First-principles data

| Compound | Symmetry | System | expt. | Theory | Remark | Result |
|---|---|---|---|---|---|---|
| SrGeO3 | Pm-3m | - | SrGeO3 (C2/c): volume 15.91 Å³/atom (293 K, diffraction) | r2SCAN meta-GGA | - | volume 11 Å³ per atom |
| Ge2P3SbZn2 | C2, No. 5 | - | - | r2SCAN+rVV10 | - | theoretical least direct gap 0.99 eV |
| beta-TaON | P21/c | - | band gap 2.5 eV | HSE06 hybrid DFT | - | theoretical band gap 3.1 eV |
| Mg24Ni3O32SnZn4 | I4/mmm, No. 139 | - | - | r2SCAN+U | the magnetic order is undecided | largest atomic moment 1.64 μB; magnetisation 0.00 T; size of the spin polarisation at Fermi level 64 %; lead of parallel spins over the best other order -10 meV per magnetic atom |
| mercury peroxide(11-1) | C2/m, No. 12 | - | - | the study of adsorption in HSE06 (starting from r2SCAN's structures) | - | adsorption energy of H by HSE06 -1.94 eV |
| barium metasilicate | C2/c, No. 15 | - | - | DD-r2SCANH with spin-orbit coupling | - | excess of the least direct gap over the band gap by DD-r2SCANH 0.02 eV |
| Ba3AlAs3 | Cmce | - | - | the study of doping limits (r2SCAN+rVV10, against HSE06's band edges) | - | n-type doping limit below the conduction-band bottom -0.23 eV; p-type doping limit above the valence-band top -0.14 eV |
| FeMnSi2 | P21, No. 4 | - | - | r2SCAN meta-GGA | - | largest atomic moment 1.99 μB; magnetisation 0.81 T; size of the spin polarisation at Fermi level 67 %; lead of parallel spins over the best other order 21 meV per magnetic atom |
| Ni8Zn | P-31m, No. 162 | - | - | r2SCAN+rVV10 | - | bulk modulus 210 GPa |
| AgInTeSe | I212121 | (110) surface | - | HSE06, as a correction to r2SCAN+rVV10 | - | ionisation energy by HSE06 at the most stable face 5.70 eV; electron affinity by HSE06 4.66 eV |
| A-site-ordered perovskite CaCu3O12V4 | - | neutral vacancy on the O sublattice | - | r2SCAN meta-GGA | - | change of the net moment by a vacancy 2 μB |
| LiO2Ta | P63/mmc, No. 194 | B interstitial | - | r2SCAN meta-GGA | - | change of the cell's net moment with one B atom added 1 μB |
| SrZrGe2O7 | P21/c | - | - | HSE06 hybrid DFT | - | theoretical band gap 5.8 eV |
| AgH2Pt2(001) | I4/mmm, No. 139 | - | - | r2SCAN meta-GGA | on (001), nearest to Pt | barrier to splitting gaseous H2 in r2SCAN 0.153 eV; energy of H2's fragments side by side in r2SCAN -1.30 eV; transition-state energy for splitting H2 in r2SCAN 0.15 eV |
| LuN8Ti7 | Fm-3m, No. 225 | - | - | r2SCAN meta-GGA | - | bulk modulus 279 GPa |
| AuLa3Si3 | Imm2, No. 44 | - | - | DFT (PBEsol) | - | formation energy -0.8 eV per atom |
| Se4V2Zr | C2/m, No. 12 | - | - | r2SCAN+rVV10 | - | largest atomic moment 2.20 μB; magnetisation 0.00 T; size of the spin polarisation at Fermi level 0.00 %; lead of parallel spins over the best other order -129 meV per magnetic atom |
| Ca14CdO16Zn | P4/mmm, No. 123 | - | - | HSE06 hybrid DFT | - | magnetic moment 0.0 μB per atom |
| K6MgO4 | P63mc | - | - | r2SCAN+rVV10 | - | volume 18 Å³ per atom |
| MgZr4C3 | R-3m | - | - | r2SCAN meta-GGA | - | shear modulus 83 GPa; Young's modulus 203 GPa |
| GeNb2O24P6Sn | R3, No. 146 | - | - | r2SCANh | - | volume 13 Å³ per atom |
| BaO5PdTb2(101) | P4/mbm, No. 127 | - | - | r2SCAN meta-GGA | 4f levels left out | ionization energy 4.2 eV |
| Na3O6SbSr2 | C2/m, No. 12 | - | - | the study of doping limits (r2SCAN, against HSE06's band edges) | - | n-type doping limit below the conduction-band bottom 1.25 eV; p-type doping limit above the valence-band top 1.23 eV |
| InMg2N4Sb | Pmn21, No. 31 | H interstitial | - | r2SCAN meta-GGA | may include the filling of a band | binding energy of one added H atom -1.30 eV |
| TaZn3 | Pm-3m, No. 221 | - | - | r2SCAN meta-GGA | - | bulk modulus 146 GPa |
| Cu2K2SnTe4(100) | Fmm2, No. 42 | - | - | r2SCAN+rVV10 | - | surface energy 0.3 J/m² |
| ClIrPr | R-3m, No. 166 | - | - | r2SCAN+rVV10 | - | exfoliation energy 15.75 meV/Å² |
| AgHf2(001) | I4/mmm, No. 139 | - | - | r2SCAN meta-GGA | - | surface energy 1.5 J/m² |
| Sc2GeTe4 | C2/m | - | - | r2SCAN+rVV10 | - | density 5.45 g/cm³; energy above competing phases 47 meV/atom; cohesive energy 4.22 eV/atom |
| Mo7Ta | Immm, No. 71 | - | - | r2SCAN meta-GGA | - | density 11.13 g/cm³; energy above competing phases 3 meV/atom; cohesive energy 5.99 eV/atom; states at Fermi level 0.47 per eV per atom |
| CuGaSSe | I212121, No. 24 | - | - | r2SCAN+rVV10 | - | electron effective mass 0.14 electron masses |
| Ir3Si5 | P21/c | interstitial Ga | - | the study of a defect (r2SCAN, against HSE06's band edges) | - | defect's formation energy in mid-gap, under the growth that favours it 1.65 eV; interstitial's formation energy in mid-gap, from its element 1.65 eV |